Simulation summary

We ran vdW-DF2 on dhcp La in P63/mmc and found that its C33 is 50.6 GPa, its C44 is 12.7 GPa and its C66 is 12.9 GPa.
When berthierite (FeS4Sb2) is calculated with r2SCAN+rVV10, corrected for spin-orbit coupling, the formation energy from the elements is -0.4 eV atom⁻¹. Experiment gives it a formation enthalpy of -256.2 kJ/mol (298.15 K, critical compilation of equilibrium and calorimetric data).